DFT results

Crystal	Symmetry	Case	experiment	Theory	Volume per atom [A^3/atom]
hexagonal V3As2Se3	P-62m, No. 189	-	-	SevenNet-0 (machine-learned potential)	18.4
cubic GeTe	-	-	volume 26.81 Å³/atom (diffraction)	PET-MAD-S 1.6 (machine-learned potential)	26.6
AuGaBr4	Cmmm	-	-	DFT (LDA)	25.7
3R-CuInO2	-	-	volume 13.60 Å³/atom (diffraction)	SCAN	13.7
β-Si3N4	P63/m, No. 176	starting from the P63/m structure	volume 10.42 Å³/atom (diffraction)	GFN1-xTB (tight binding)	11.3
orthorhombic BaTiO3	-	-	volume 12.87 Å³/atom (diffraction)	revPBE	13.9
cubic SiGa	Pm-3m, No. 221	-	-	DFT (LDA)	15.9
TaAs	P63mc	-	-	SevenNet-l3i5 (machine-learned potential)	20.7
tetragonal InGaY2N4	P-42m, No. 111	-1.5% biaxial strain parallel to (100)	-	SevenNet-0+D3(BJ) (machine-learned potential)	15.8
orthorhombic TaNbW2Se8	Pmm2, No. 25	+1.6% biaxial strain parallel to (010)	-	rev-vdW-DF2	21.9
orthorhombic NaCuCr2F8	Immm, No. 71	-	-	DFT-PBEsol	12.4
MnFePd3Ni3	Pmm2	+2.4% uniaxial strain along [001]	-	DFT-PBEsol	12.6
hexagonal HfReS2Se2	P-6m2, No. 187	-	-	rev-vdW-DF2	21.1
InGa3Te2Se2	P3m1	at 4 GPa	-	PET-OMat-S+D3(BJ) (machine-learned potential)	25.6
tetragonal Tl2SbBi	P4/mmm, No. 123	-	-	PBE+D3(BJ)	29.5
orthorhombic Ni3Fe	Pmmn, No. 59	-	Ni3Fe (Pm-3m): volume 11.14 Å³/atom (diffraction)	DFT-PBEsol	10.6
NiCu4Zn5	P4/mmm	-1.6% biaxial strain in the (001) plane	-	PET-OMat-S (machine-learned potential)	12.7
orthorhombic ZrTiO4	Pmmm, No. 47	-	-	DFT-PBE	11.9
cubic VPtSi	F-43m, No. 216	-	-	DFT-PBEsol	16.0
low quartz (SiO2)	-	-0.75% biaxial strain parallel to (0001)	unstrained SiO2 (P3221): volume 12.56 Å³/atom (298 K, diffraction)	rigid-ion Morse (force field)	12.5
rock-salt RbBr	-	+3% biaxial strain parallel to (110)	unstrained RbBr (Fm-3m): volume 40.65 Å³/atom (diffraction)	DFT (LDA)	39.0
tetragonal CaSrSn2O6	P4/mmm, No. 123	-	-	PET-OMAD-S (machine-learned potential)	13.2
cubic K3W4S12	Im-3m, No. 229	at 8 GPa	-	DFT-PBEsol	20.3
hexagonal ZnS	-	-	volume 19.81 Å³/atom (diffraction)	DFT-PBEsol	19.2